DFT results

Within HSE06 hybrid DFT, Zn2Ni2NbTi (space group P-3m1) is found to have a C33 of 314.5 GPa, a C44 of 49.38 GPa, a Poisson's ratio (Voigt–Reuss–Hill average) of 0.309, a longitudinal wave velocity of the polycrystalline aggregate of 5.618 km s⁻¹, a transverse elastic wave velocity in the polycrystal of 2.954 km s⁻¹ and a Debye temperature (elastic) of 413.4 K.
wurtzite ZnSe (space group P63mc) (+1.8% shear strain between [11-20] and [1-100]) was studied in WC, where its strain energy equals 0.509 meV atom⁻¹ and its shear component of the stress tensor equals 0.410 GPa.
Ag3MnS4 (space group I-42m) was studied in MACE-MPA-0 (machine-learned potential), where its ΔH_f equals -0.20 eV per atom.
ZnGa6SiN8 (space group P-42m) was studied in HSE06 hybrid DFT, where its computed lowest direct band-gap energy E_dir equals 3.061 eV.
Within DFT (PBEsol), FeMn2Si (space group P4/mmm) (on the lattice of Mn2FeZn) is found to have a magnetic moment per atom of 1.16 μB/atom.
Fe5W3 (space group P4/mmm) (at 1.5 GPa) was studied in PBEsol+SOC, where its magnetic moment per atom equals 1.17 μB/atom.
InScYN3 (space group P3m1) (-1.5% biaxial strain in the (10-10) plane) was studied in HSE06 hybrid DFT, where its computed lowest direct band-gap energy E_dir equals 3.089 eV.
CdCaBaSe3 (space group Cmcm) was studied in DFT-LDA, where its orientationally averaged effective hole mass (harmonic average) equals 0.444 m₀.
Within r2SCAN meta-GGA, TiHf2N3 (space group I4/mmm) is found to have a volume of 11.0 Å³ per atom.
Within HSE06 hybrid DFT, Ga5P4Sb (space group R3m) is found to have a computed band gap of 0.64 eV.
La2MgNa (space group Pmm2) was studied in DFT (PBEsol), where its bulk modulus B equals 21 GPa.
Within r2SCAN meta-GGA, GaRhRuTa (space group F-43m) is found to have a DOS within ~0.2 eV of E_F of 0.918 states/eV per atom and a ⟨v_F⟩ of 2.437 10⁵ m/s.
Within DFT (PBEsol), Hf3SiO8 (space group P-43m) (on the lattice of Hf3GeO8) is found to have a computed band gap of 4.19 eV.
wurtzite InSb (space group P6_3mc) was studied in HSE06 hybrid DFT (remark: doubtful: the gap is so narrow that the bands may be crossed or inverted), where its computed lowest direct band-gap energy E_dir equals 0.111 eV. Experimentally, InSb (zincblende, F-43m) has a band gap of 0.18 eV (298 K).
Rh7Ir (space group Fm-3m) was studied in PET-MAD-S 1.6 (machine-learned potential), where its lowest q = 0 optical phonon frequency ν_opt (minus sign if imaginary) equals 113.3 cm-1.
rock-salt MgTe (+1% biaxial strain in the (001) plane) was studied in PET-OMat-S (machine-learned potential), where its volume equals 27.0 Å³ per atom. As measured, unstrained MgTe (P63mc) has a volume of 32.42 Å³/atom (diffraction).
SbPSe (space group Immm) was studied in r2SCAN meta-GGA (remark: without LO-TO splitting), where its highest phonon wavenumber at q = 0 (without LO–TO splitting) equals 532 cm-1.
NiTeSe (space group P3m1) was studied in DFT-LDA, where its DOS within ~0.2 eV of E_F equals 0.481 states/eV per atom and its ⟨v_F⟩ equals 5.558 10⁵ m/s.
Within WC, Sc7ZrSb4 (space group I-42m) is found to have a computed band gap of 0.00 eV.
Ti4Zr4SiGe3 (space group I4mm) was studied in DFT (PBEsol) (remark: without LO-TO splitting), where its highest phonon wavenumber at q = 0 (without LO–TO splitting) equals 348 cm-1.
Within HSE03, BeGeN2 (space group I-42d) (+2.4% biaxial strain in the (001) plane) is found to have a computed lowest direct band-gap energy E_dir of 3.986 eV. As measured, unstrained BeGeN2 (Pmc21) has a band gap of 4.9 eV (powder, diffuse reflectance).
Within MACE-MPA-0 (machine-learned potential), HfTi (space group P4/mmm) is found to have a volume of 20.0 Å³ per atom.
TiTe (space group I4_1md) was studied in MACE-MPA-0 (machine-learned potential), where its lowest q = 0 optical phonon frequency ν_opt (minus sign if imaginary) equals 103.0 cm-1.
La4Te3SeS3 (space group C2) was studied in DFT (PBEsol), where its lowest q = 0 optical phonon frequency ν_opt (minus sign if imaginary) equals -26.88 cm-1, its one-third of the trace of the high-frequency dielectric tensor equals 7.859 and its polarization-averaged long-wavelength refractive index equals 2.804.
Within rVV10, CaICl (space group C2/m) is found to have a Hill-averaged shear modulus G_H of 6.94 GPa, a VRH Young's modulus of 18.40 GPa, a highest Γ-point phonon frequency of the simulation cell of 255.5 cm-1, a ΔE_mix vs. R-3m CaI2 and R-3m CaCl2 of 8.912 meV atom⁻¹ and a Poisson's ratio (Voigt–Reuss–Hill average) of 0.325.
CaBa3Se4 (space group P4/mmm) (-4.5% uniaxial strain along [110], other dimensions held) was studied in r2SCAN meta-GGA, where its ε(0) equals 18.3.
Within HSE06 hybrid DFT, Mn2EuSb2 (space group P3m1) is found to have a ΔH_f of -0.74 eV per atom.
Within r2SCAN meta-GGA, AlIn3As2Sb2 (space group P3m1) (at 6 GPa) is found to have a lowest q = 0 optical phonon frequency ν_opt (minus sign if imaginary) of 15.72 cm-1.
Within AM05, SrNbO3 (space group R-3c) is found to have a DOS within ~0.4 eV of E_F of 0.248 states/eV per atom.
LiSrSb (space group P-6m2) was studied in r2SCAN+SOC, where its orientationally averaged effective hole mass (harmonic average) equals 0.390 m₀.
Within r2SCAN+D3(BJ), Zr2Hf2S3Se5 (space group P3m1) is found to have a cell parameter a of 3.723 Å, a length of lattice vector c of 24.29 Å, a ρ of 5.869 g/cc, an average nearest-neighbor distance ⟨d_NN⟩ of 2.615 Å, a d_min(Hf–first shell) of 2.548 Å and a d_max from Hf to its first coordination shell of 2.674 Å.
Al2Mn (space group P4/mmm) was studied in HSE06 hybrid DFT (remark: doubtful), where its ΔH_f equals 0.04 eV per atom.